First-principles data

- NaCd2SbTe (P3m1): hybrid DFT (HSE06) computed electronic band gap 0.7 eV
- Zn(OH)Br (P212121): r2SCAN+rVV10 net magnetization 0.0 μ_B/atom
- CaMg2Sb2 (P-3m1): r2SCAN+rVV10 lowest optical phonon frequency at Γ 81 1/cm, highest phonon frequency at Γ with the non-analytical term correction 265 1/cm, mean polar phonon frequency 170 1/cm
- ZrCoGeH (P4/nmm): linear response in PBEsol λ 0.32
- BaMgGeBi (I4/mmm): r2SCAN+rVV10 cell volume per atom 31 Å^3/atom
- gallium orthoniobate (GaNbO4) (C2/m): DFT (r2SCAN) net magnetization 0.0 μ_B/atom
- GaTi4N3 (P63/mmc): DFT (r2SCAN) net magnetization 0.0 μ_B/atom
- rubidium germanium trichloride (RbGeCl3) (R3m): hybrid DFT (HSE06) cell volume per atom 34 Å^3/atom [experimental value: RbGeCl3 (P21/m): volume 30.86 Å³/atom (diffraction)]
- Sc2TiN3 (P-3m1): DFT (r2SCAN) formation enthalpy -2.1 eV/atom
- Ag2BeCl6 (C222): r2SCAN+rVV10 cell volume per atom 22 Å^3/atom
- Li7Sc7Al6 (P4/mmm): DFT (PBEsol) net magnetization 0.0 μ_B/atom
- aluminium nitride (AlN) (P63/mmc), gap: G0W0: the Bethe-Salpeter equation (on r2SCAN's bands) BSE binding energy of the lowest singlet exciton 0.183 eV, energy separation from S1 to the first bright excitonic state 0.000 meV [experimental value: AlN (wurtzite, P63mc): exciton binding energy 52 meV (A exciton)]
- Rb2H(OH) (Cm): an optimally tuned hybrid with spin-orbit coupling computed electronic band gap 6.5 eV
- NaSr2As2H (P3m1): DFT (r2SCAN) formation enthalpy -0.8 eV/atom
- OsRh (P-6m2): time-dependent r2SCAN energy of the dominant peak in the electron energy-loss spectrum from time-dependent DFT 31.8 eV
- La3Ge (Cmcm): PBEsol with the coupling to phonons linear specific heat coefficient 26.11 mJ/(mol K²)